Computed values

CoNi3Si8 (cobalt nickel silicide) (Cmmm)
functional: PET-OMat-S (machine-learned potential)
formation energy: -0.4 eV per atom

intermetallic Fe2Co2Ni (R3m), ε_biax = -4.5% in the (0001) plane, all other strains zero
functional: PBE
mean distance to the nearest neighbour: 2.396 Å
shortest distance from Fe to its first shell of neighbours: 2.396 Å
longest distance from Fe to its first shell of neighbours: 2.543 Å

HCdOCl (P63mc), +2.4% uniaxial strain parallel to [11-20]
functional: GW (G0W0@PBE)
computed band gap: 4.2 eV

intermetallic FeCoNi (Imm2), ε_biax = +3% in the (001) plane, all other strains zero
functional: PBE
mean distance to the nearest neighbour: 2.514 Å
shortest distance from Fe to its first shell of neighbours: 2.512 Å
longest distance from Fe to its first shell of neighbours: 2.578 Å

pyrolusite (manganese dioxide), under +4.5% shear between [100] and [001]
functional: PBEsol
density of states within about 0.2 eV of the Fermi level: 0.250 states/eV per atom
largest spin moment on one atom: 2.422 μB
energy relative to the unstrained cell: 8.787 meV/atom
shear stress: 6.896 GPa
experiment: unstrained MnO2 (rutile, P42/mnm): ordered moment = 2.34 μB (for Mn, neutron scattering)

rutile GeO2 (P42/mnm)
functional: PBE0
computed band gap: 4.0 eV
experiment: band gap = 4.68 eV (rutile, 10 K, optical absorption)

face-centered cubic ruthenium
functional: PET-OMat-S (machine-learned potential)
volume: 14 Å³ per atom
experiment: Ru (P63/mmc): volume = 13.55 Å³/atom (diffraction)

SrPbY4O8 (strontium lead yttrium oxide) (Amm2)
functional: r²SCAN
hole mass (harmonic mean over directions): 1.897 m_e

Sc3TiN4 (scandium titanium nitride) (Pm-3m), +2% uniaxial strain parallel to [111]
functional: PBEsol
energy relative to the unstrained cell: 5.597 meV/atom
uniaxial stress, positive in tension: 8.514 GPa

Zr2SeTe3 (P3m1), on the lattice of Mo2SeTe3
functional: rVV10
mean distance to the nearest neighbour: 2.820 Å
mean distance from the Zr site to its 6 nearest neighbours: 2.844 Å

Ga3Al3N5P (P3m1)
functional: PBE
density of states within about 0.4 eV of the Fermi level: 0.054 states/eV per atom

TaNb2N3 (tantalum niobium nitride) (P-6m2)
functional: PET-OMAD-S (machine-learned potential)
formation energy: -1.4 eV per atom

rock-salt sodium iodide
functional: GW (G0W0@PBE)
computed band gap: 5.8 eV
experiment: band gap = 5.89 eV

HfSTe, free-standing 2D crystal, +0.75% equibiaxial in-plane strain
functional: PBE
remark: doubtful
electron affinity: 5.2 eV

Ca2TiNbO6 (calcium titanium niobium oxide) (P4/mmm)
functional: PBEsol
remark: without LO-TO splitting
highest zone-center phonon: 738 cm⁻¹

orthorhombic tridymite (silica) (C2221), under biaxial strain of +1.5% in the (001) plane
functional: r²SCAN
computed band gap: 6.2 eV
experiment: unstrained SiO2 (amorphous, fused silica): band gap = 9.0 eV (298 K)